DFT results

| Formula | Symmetry | System | Method | Volume per atom [Å³ per atom] | experimental value |
|---|---|---|---|---|---|
| LiAgSiO3 | Pmm2 | - | PBE | 13.1 | - |
| indium(III) antimonide | - | - | PET-MAD-S 1.6+D3(BJ) (machine-learned potential) | 34.4 | volume = 34.12 Å³/atom (diffraction) |
| lanthanum(III) oxide | P6/mmm | +1% isotropic strain within the (0001) plane | PBEsol | 22.7 | unstrained La2O3 (Ia-3): volume = 18.62 Å³/atom (diffraction) |
| HfTa2Si3C6 | P3m1 | - | PET-OMAD-S (machine-learned potential) | 12.5 | - |
| K3Na3Cu6As4 | Cm | -1.5% biaxial strain in the (001) plane | PET-OMat-S (machine-learned potential) | 22.6 | - |
| MoTeSe | R3m | +2% isotropic strain within the (0001) plane | PBE+D3(BJ) | 22.2 | - |
| Ga3AlP3Sb | Pmm2 | - | LDA | 21.6 | - |
| Ag2Cu3NiSn2 | Amm2 | -1% isotropic strain within the (001) plane | CHGNet 0.3.0 (machine-learned potential) | 16.1 | - |